Computed values

1. WSnS<sub>4</sub> [No. 187]: optB88-vdW enthalpy of formation -0.50 eV per atom
2. AuSbSe<sub>2</sub> [No. 12]: MACE-MPA-0 (machine-learned potential) (remark: doubtful: it relaxed to a cell whose proportions differ from the given one's by over 8%) enthalpy of formation -0.07 eV per atom
3. RhAl [No. 187]: DFT-PBE enthalpy of formation -0.77 eV per atom; vs experiment: RhAl (Pm-3m): formation enthalpy -212.7 kJ/mol (powder, direct synthesis calorimetry)
4. Ba2SrTi3O9 [P4/mmm]: DFT (LDA) (remark: doubtful: it includes the strain energy of another functional's geometry) enthalpy of formation -3.49 eV per atom
5. TaNbC<sub>2</sub> [No. 187]: DFT-PBEsol enthalpy of formation -0.44 eV per atom
6. Re<sub>2</sub>SeTe<sub>3</sub> [No. 11]: optB88-vdW enthalpy of formation 0.04 eV per atom
7. RuTa<sub>2</sub>NbO<sub>8</sub> [No. 65]: DFT-r2SCAN (remark: doubtful: it includes the strain energy of another functional's geometry) enthalpy of formation -2.57 eV per atom
8. WMoSe6 [P4/mmm]: DFT (LDA) enthalpy of formation 0.24 eV per atom
9. TaC [P63/mmc]: r²SCAN+rVV10 (remark: doubtful: it includes the strain energy of another functional's geometry) enthalpy of formation -0.56 eV per atom; vs experiment: TaC (Fm-3m): formation enthalpy -143.6 kJ/mol (298 K)
10. BaCaHfTiO<sub>6</sub> [No. 82]: DFT (LDA) enthalpy of formation -3.63 eV per atom
11. ZnGeO3 [C2/m]: DFT-PBEsol enthalpy of formation -1.62 eV per atom
12. NbMoNi6 [P-6m2]: SevenNet-0 (machine-learned potential) enthalpy of formation -0.23 eV per atom
13. rocksalt ScSe [No. 225]: PET-OMat-S (machine-learned potential) enthalpy of formation -1.58 eV per atom
14. Pd<sub>3</sub>Ni<sub>4</sub>Ge<sub>4</sub>Si [No. 107]: DFT-r2SCAN enthalpy of formation -0.28 eV per atom
15. cubic perovskite SrZrO<sub>3</sub>: DFT (LDA) enthalpy of formation -3.66 eV per atom; vs experiment: SrZrO3 (Pnma): formation enthalpy -1778.2 kJ/mol, or -3.686 eV/atom (298 K)
16. rocksalt PbTe: MACE-MPA-0 (machine-learned potential) enthalpy of formation -0.43 eV per atom; vs experiment: formation enthalpy -70.6 kJ/mol (at 298 K)